Calculated properties

Formula & Symmetry & Theory & Result \\
\hline
cubic Cs$_{2}$Sn$_{2}$Se$_{2}$S$_{3}$ & P$\bar{4}$3m, no. 215 & r²SCAN+rVV10 & volume 41 Å³ per atom \\
BiScV2O8 & I-4m2 & r²SCAN+rVV10 & density 5.19 g/cm³; energy above competing phases 45 meV/atom; cohesive energy 5.92 eV/atom \\
rhombohedral CuCdOCl & R3m, no. 160 & DFT (r2SCAN) & net moment 0.0 μB per atom \\
triclinic Eu(OH)$_{3}$ & P$\bar{1}$, no. 2 & the Hubbard-I limit (on PBEsol, with multiplets scaled to measurement) & charge-transfer energy from the filled bands to the 4f shell 3.63 eV; valence of the lanthanide in the Hubbard-I limit 3 \\